First-principles data

formula, space group, system, functional, result, experiment
ScCoCuIn, No. 216, -, DFT-PBEsol, lattice constant a 6.229 Å, -
Sc3Zr2Co2, No. 12, -, DFT-r2SCAN, lattice constant a 11.04 Å; lattice constant b 3.260 Å; lattice constant c 8.307 Å; density 5.294 g/cm³; mean distance to the nearest neighbour 2.544 Å; β of the conventional cell 114.0 °, -
SrRh2As2, No. 14, -, DFT-r2SCAN, lattice constant a 4.228 Å; lattice constant b 11.38 Å; lattice constant c 8.435 Å; density 7.288 g/cm³; mean distance to the nearest neighbour 2.557 Å; β of the conventional cell 95.59 °, "a = 4.212, b = 11.056, c = 8.43 Å (monoclinic alpha phase, single crystal, 300 K, single-crystal XRD, on the paper's own axes)"
HfCo4Al3, No. 123, "zirconium dopant on a hafnium site (Zr(Hf)), site fraction 1/4", DFT-r2SCAN, lattice constant a 4.139 Å; lattice constant c 5.832 Å; mean distance from the doped site to its 8 nearest neighbours 2.583 Å; change in volume per atom 0.288 %, -
V4Mo3Co, No. 123, "hafnium dopant on a molybdenum site (Hf(Mo)) (8-fold site), site fraction 1/12", DFT-PBEsol, lattice constant a 3.021 Å; lattice constant c 11.92 Å; mean distance from the doped site to its 8 nearest neighbours 2.697 Å; change in volume per atom 1.107 %, -
YbAuSb, No. 186, -, DFT-r2SCAN, lattice constant a 4.669 Å; lattice constant c 7.653 Å; density 11.30 g/cm³; mean distance to the nearest neighbour 2.873 Å; shortest distance between two atoms 2.786 Å, "a = 4.637, c = 7.729 Å (diffraction)"
CoGaGe, No. 129, -, DFT-PBEsol, lattice constant a 3.920 Å; lattice constant c 5.454 Å; density 7.976 g/cm³; mean distance to the nearest neighbour 2.448 Å; shortest distance between two atoms 2.434 Å, -
Pb3SSeTe, No. 156, "arsenic dopant on a selenium site (As(Se)) (site 2 of 2), site fraction 1/6", DFT-r2SCAN, lattice constant a 4.388 Å; lattice constant c 21.54 Å; mean distance from the doped site to its 6 nearest neighbours 2.999 Å; change in volume per atom -0.766 %, -